DFT results

formula & symmetry & case & method & remark & result & measured \\
\hline
RhPt8 & I4/mmm & +1.5% uniaxial strain along [001], other dimensions held & DFT-r2SCAN & - & electronic density of states near the Fermi level (within about 0.2 eV) 1.853 states/eV per atom; elastic strain energy 3.698 meV/atom; σ (uniaxial, tension positive) 4.898 GPa & - \\
PbMg7S6Se2 & P3m1 & - & DFT-HSE06 & - & calculated E$_{g}$ (direct) 2.588 eV; hole effective mass (harmonic mean over directions) 4.077 mₑ & - \\
RhSmP & I4$_{1}$md, tetragonal & - & HSE12s & - & electronic density of states near the Fermi level (within about 0.2 eV) 0.436 states/eV per atom; spin polarization P close to the Fermi level 7.70 %; largest local magnetic moment (spin contribution) 5.071 μB & - \\
Pb$_{2}$CaTe$_{3}$ & Immm, orthorhombic & ε_[010] = -1%, uniaxial & DFT-PBEsol & - & volume 32.5 Å³/atom & - \\
Gd2Pd6In & P-3m1 & - & SOGGA & - & spin polarization P close to the Fermi level -0.49 %; largest local magnetic moment (spin contribution) 6.808 μB & - \\
AlPO$_{4}$ & P6$_{4}$22, hexagonal & +2% equibiaxial strain in (0001) & DFT-PBEsol & doubtful & hole effective mass (harmonic mean over directions) 2.860 mₑ & - \\
Ga$_{2}$S$_{2}$Te & R$\bar{3}$m, rhombohedral & -3% biaxial strain in (0001), no Poisson relaxation & TM & - & electronic density of states near the Fermi level (within about 0.2 eV) 0.235 states/eV per atom & - \\
BiAs$_{7}$Se$_{12}$ & Pm, monoclinic & - & HSE06+D3(BJ) & - & calculated E$_{g}$ (direct) 1.219 eV; hole effective mass (harmonic mean over directions) 0.714 mₑ & - \\
C$_{28}$H$_{26}$Pb$_{2}$ & P$\bar{1}$, triclinic & - & HSE06+D3 & - & calculated band gap E$_{g}$ 1.49 eV & - \\
AuScO2 & R-3m & on the lattice of AgScO2 & DFT-PBEsol & - & K$_{0}$ 149 GPa & - \\
Rh$_{3}$Zr$_{2}$Hf & Immm, orthorhombic & -1.5% biaxial strain in (001), no Poisson relaxation & DFT-r2SCAN & - & average nearest-neighbor distance 2.699 Å; smallest first-neighbour distance of hafnium 2.684 Å; largest Hf–ligand distance in the first coordination shell 2.687 Å & - \\
SnPb5SeTe5 & Pm & - & DFT-HSE06 & - & calculated E$_{g}$ (direct) 0.725 eV & - \\
NdOAt & P4/nmm, tetragonal & - & HSE06+D3(BJ) & - & calculated band gap E$_{g}$ 2.98 eV & - \\
Ta3WAs4 & Cc & - & TPSS & - & electronic density of states near the Fermi level (within about 0.4 eV) 0.411 states/eV per atom & - \\
Hf$_{4}$BN$_{3}$ & Pm$\bar{3}$m, cubic & - & DFT-PBEsol & - & volume 11.8 Å³/atom & - \\
Al$_{3}$CuLiNiZr$_{3}$ & P$\bar{6}$2c, hexagonal & under 6 GPa & DFT-PBEsol & - & electronic density of states near the Fermi level (within about 0.4 eV) 0.633 states/eV per atom & - \\
Cu$_{7}$Ti$_{5}$ & P$\bar{3}$m1, trigonal & - & DFT-PBEsol & - & formation energy from the elements -0.03 eV atom⁻¹ & - \\
LaH$_{2}$Br & R$\bar{3}$m, rhombohedral & +0.75% [11$\bar{2}$0]/[0001] shear strain & r²SCAN+D3(BJ) & - & CBM effective mass 2.40 mₑ & - \\
SnCdPb$_{2}$Te$_{4}$ & P4/mmm, tetragonal & P4mm ordering, 57% unlike pairs & DFT-r2SCAN & - & total energy with respect to the P4mm configuration with 29% unlike-atom pairs 8.237 meV/atom & - \\
V2TaGe6 & C222 & - & DFT-HSE06 & - & formation energy from the elements -0.20 eV atom⁻¹ & - \\
CoIr$_{2}$Zr & P4/mmm, tetragonal & -3.6% biaxial strain in (100), no Poisson relaxation & DFT-PBEsol & - & average band velocity magnitude at E$_{F}$ 4.447 10⁵ m/s; elastic strain energy 79.50 meV/atom; avg. in-plane stress (+ = tension) -26.52 GPa & - \\
HgRbBr$_{3}$ & Pm$\bar{3}$m, cubic & with the lattice vectors of CsHgBr$_{3}$ & optB86b-vdW & - & electronic density of states near the Fermi level (within about 0.2 eV) 0.185 states/eV per atom & - \\
MgBaAsF & P4/nmm, tetragonal & - & DFT-PBEsol & - & volume 22.5 Å³/atom & - \\
NaYbO2 & R-3m & - & r²SCAN+rVV10 & 4f levels left out & calculated E$_{g}$ (direct) 5.125 eV & band gap 4.5 eV (optical absorption) \\